Calculated properties

With HSE06+D3, we obtain for triclinic C₆H₆Cl₂N₂O (space group P-1, triclinic) a theoretical energy gap of 4.31 eV.
With LAK, we obtain for monoclinic Ga1 O4 Os1 (space group P2₁/c, monoclinic) (+1% biaxial strain in the (100) plane) a N(E) within ~0.4 eV of EF of 0.501 states/eV per atom.
With PET-OMat-S (machine-learned potential), we obtain for tetragonal Fe5 Mn1 Pt4 (space group P4/mmm, tetragonal) a Hill shear modulus of 91.27 GPa, an E_Hill of 173.6 GPa, a C11 of 206.0 GPa, a C12 of -88.18 GPa, a C13 of 18.36 GPa and a C33 of 181.7 GPa.
Calculations on orthorhombic TiSe (titanium monoselenide) (space group Pnma, orthorhombic) (+0.8% uniaxial strain along [001]) with PET-OMat-S (machine-learned potential) yield a mean atomic volume of 17.6 Å^3/atom. Measurements on unstrained TiSe (Pnma) find a volume of 17.56 Å³/atom (diffraction).
Calculations on orthorhombic ordered SrSe₀.₂₅Te₀.₇₅ (space group Cmmm, orthorhombic) with DFT (PBEsol) yield a bulk modulus of 38 GPa.
With vdW-DF, we obtain for trigonal Co1 Ni2 Si3 Ti3 (space group P3m1, trigonal) a N(E) within ~0.2 eV of EF of 0.509 states/eV per atom.
With revTPSS, we obtain for orthorhombic ordered Mg₀.₅Hg₀.₅O (space group Pmmn, orthorhombic) a theoretical energy gap of 0.00 eV.
With r2SCAN meta-GGA, we obtain for ScInGa2O6 (space group Imm2) a ΔHf of -2.45 eV atom⁻¹.